First-principles data

Cl2FeO (space group P1) | r2SCAN+U | total magnetic moment per atom: 0.00 μB/atom
iseite (Mn2Mo3O8) | r2SCAN meta-GGA (remark: the magnetic order is undecided) | total magnetic moment per atom: 0.00 μB/atom
Li3PaSe4 (space group C2/m) | r2SCAN+rVV10 | total magnetic moment per atom: 0.00 μB/atom
LiN6Na2O2Sc (space group C2/m) | r2SCANh | total magnetic moment per atom: 0.00 μB/atom
BrMoN (space group C2/m) | r2SCAN meta-GGA | total magnetic moment per atom: 0.00 μB/atom
PSU (space group I4mm) | r2SCAN meta-GGA (remark: the magnetic order is undecided) | total magnetic moment per atom: 0.88 μB/atom [lab value: PSU (P4/nmm): saturation moment per atom = 0.3467 μB (5 K, spontaneous moment from easy-axis magnetisation)]
Co6CuFe (space group R-3m) | r2SCAN meta-GGA | total magnetic moment per atom: 1.79 μB/atom
Ni2Te (space group R-3m) | r2SCAN meta-GGA | total magnetic moment per atom: 0.00 μB/atom
FeLiMnO3 (space group C2221) | r2SCAN meta-GGA | total magnetic moment per atom: 0.00 μB/atom
BaGaKTe5 (space group I4/mcm) | r2SCAN+rVV10 | total magnetic moment per atom: 0.00 μB/atom
MnP2Sn (space group I-42d) | r2SCAN meta-GGA | total magnetic moment per atom: 0.00 μB/atom
Li5IO6 (space group C2/m) | DFT (PBE) | total magnetic moment per atom: 0.00 μB/atom
needle-like strontium hafnium selenide | r2SCAN+rVV10 | total magnetic moment per atom: 0.00 μB/atom
F6FeMn2 (space group C2/m) | DFT (PBE) | total magnetic moment per atom: 0.67 μB/atom
columbite manganese niobate | r2SCAN+U | total magnetic moment per atom: 0.00 μB/atom
potassium calcium fluoride (space group Pnma) | DFT (PBE) | total magnetic moment per atom: 0.00 μB/atom
Br6InLi2Sc (space group P-3) | r2SCAN+rVV10 | total magnetic moment per atom: 0.00 μB/atom
IRb2Sn (space group I-42m) | r2SCAN+rVV10 | total magnetic moment per atom: 0.00 μB/atom
Zn2SiS4 (space group Pmc21) | r2SCANh | total magnetic moment per atom: 0.00 μB/atom
Fe3Mn2Ni9P7 (space group P-6) | r2SCAN meta-GGA (remark: the magnetic order is undecided) | total magnetic moment per atom: 0.37 μB/atom
CsHg2Br5 (space group P21/m) | r2SCAN+rVV10 | total magnetic moment per atom: 0.00 μB/atom
SrHf(BO3)2 (space group P-31c) | r2SCAN meta-GGA | total magnetic moment per atom: 0.00 μB/atom
BaN3Re (space group Pbcm) | DFT (PBE) | total magnetic moment per atom: 0.00 μB/atom
NaZn4Sb3 (space group P4/mmm) | DFT (PBE) | total magnetic moment per atom: 0.00 μB/atom
GaO6PbTa (space group P312) | r2SCAN+rVV10 | total magnetic moment per atom: 0.00 μB/atom
CoAs (space group Pnma) | DFT (PBE) | total magnetic moment per atom: 0.13 μB/atom
B3Ge4Sc4 (space group R3m) | r2SCAN meta-GGA | total magnetic moment per atom: 0.00 μB/atom
C4MgNa2 (space group P42/nmc) | DFT (PBEsol) | total magnetic moment per atom: 0.00 μB/atom
Ti3Ni3BeSi2 (space group P-62m) | r2SCAN meta-GGA | total magnetic moment per atom: 0.00 μB/atom
CrCuO3 (space group Pnma) | r2SCAN+U | total magnetic moment per atom: 0.20 μB/atom
L10 FeGaNi2 | r2SCAN meta-GGA | total magnetic moment per atom: 1.04 μB/atom [lab value: FeGaNi2 (orthorhombic martensite): saturation moment per atom = 0.792 μB (5 K)]
AgGdGe (space group P-62m) | r2SCAN+rVV10 (remark: the magnetic order is undecided) | total magnetic moment per atom: 0.79 μB/atom